Simulation summary

compound; space group; case; functional; remark; result; observed
trigonal ordered In0.5Ga0.5P; #156; -; revPBE0; -; theoretical band gap E_g 2.11 eV; In0.5Ga0.5P (alloy, F-43m): band gap 1.9 eV (295 K)
tetragonal Mg2GeO4; #122; +3% biaxial strain in the (001) plane; rigid-ion Morse (force field); -; "strain-induced change in total energy 4.356 meV per atom; mean in-plane stress σ_∥ (positive = tensile) 2.118 GPa"; -
ZrTaPt8; Cmmm; -; optB88-vdW; doubtful: it includes the strain energy of another functional's geometry; E_f -0.37 eV atom⁻¹; -
orthorhombic Nb3VPt8; #71; -; vdW-DF; doubtful: it includes the strain energy of another functional's geometry; E_f -0.60 eV atom⁻¹; -
tetragonal Pb2RuTaO6; #123; at 5 GPa; TPSS; -; "density of states within about 0.2 eV of the Fermi energy 0.243 states/eV per atom; spin polarization near the Fermi level -70.18 %; largest single-site spin moment (m_max) 0.759 μ_B"; -
CaFePtSi2; I-4m2; -; PBEsol; -; "reflectance at 589 nm 45.65 %; refractive index at a wavelength of 589 nm 2.731; 589 nm extinction coefficient 2.485; refractive index at a wavelength of 193 nm 1.841; 193 nm extinction coefficient 1.872"; -
orthorhombic Sc2CoRh3Sn2; #69; +3% uniaxial strain along [100]; HSE12s; -; theoretical band gap E_g 0.00 eV; -
orthorhombic N2O; #62; -; mTASK; doubtful; hole eff. mass (directional harmonic avg.) 4.182 m_0; -